SnSiO4 [I41md], -0.5% uniaxial strain along [001] / PBE+D3(BJ) / hole effective mass (harmonic mean over directions) 1.495 m_0
yttrium gallium nitride (Y$_2$Ga$_3$N$_5$) [R-3m, no. 166] / PBEsol / hole effective mass (harmonic mean over directions) 0.655 m_0
aluminum tantalum niobium oxide (Al$_2$TaNbO$_8$) [Cm, no. 8] / PBEsol / hole effective mass (harmonic mean over directions) 2.875 m_0
MgSc2GeO6 [P21/c], at 15 GPa / PBEsol / hole effective mass (harmonic mean over directions) 1.188 m_0
MgO [Fm-3m], +0.75% uniaxial strain along [110] / GLLB-SC / hole effective mass (harmonic mean over directions) 1.186 m_0
zirconium titanium oxide (ZrTi$_3$O$_8$) [C222, no. 21] / GFN1-xTB (tight binding) (remark: doubtful) / hole effective mass (harmonic mean over directions) 3.548 m_0
aluminum arsenide (AlAs) / r2SCAN / hole effective mass (harmonic mean over directions) 0.267 m_0 / melting temperature 1952 K [experiment: melting point 2013 K (CRC Handbook value)]
willemite-II Si$_3$N$_4$, sheared by +2.25% between the [001] and [110] axes / GFN1-xTB (tight binding) (remark: doubtful) / hole effective mass (harmonic mean over directions) 2.316 m_0
scandium indium oxide (ScInO$_3$) [R3c, no. 161], (10-10) biaxial strain, ε = -1.5% / PBE / hole effective mass (harmonic mean over directions) 1.863 m_0
scandium lutetium aluminum sulfide (ScLuAl$_2$S$_6$) [P2$_1$/c, no. 14] / PBEsol / hole effective mass (harmonic mean over directions) 0.560 m_0
cubic GaN, +3% biaxial strain in (110), no Poisson relaxation / PBEsol / hole effective mass (harmonic mean over directions) 0.301 m_0 / total energy per atom referenced to zero strain 27.28 meV atom⁻¹ / average in-plane stress (tensile positive) 12.17 GPa [experiment: unstrained GaN (phase not stated): hole mass 0.6 m_e (4 K)]
magnesium zinc oxide (MgZnO$_2$) [P3m1, no. 156], -3% biaxial strain in (10-10), no Poisson relaxation / r2SCAN / hole effective mass (harmonic mean over directions) 1.286 m_0 / total energy per atom referenced to zero strain 24.88 meV atom⁻¹ / average in-plane stress (tensile positive) -15.02 GPa
TiSn$_2$Si$_3$O$_{12}$ [P2, no. 3], (100) biaxial strain, ε = +2% / r2SCAN (remark: doubtful) / hole effective mass (harmonic mean over directions) 5.898 m_0
Ba2ZrSnO6 [Fm-3m] / WC / hole effective mass (harmonic mean over directions) 1.186 m_0
InGa$_3$Se$_3$S [P3m1, no. 156] / PBE+D3(BJ) / hole effective mass (harmonic mean over directions) 0.208 m_0
Hf$_3$Ge$_3$Si$_6$N$_{16}$ [P1, no. 1] / LDA / hole effective mass (harmonic mean over directions) 2.203 m_0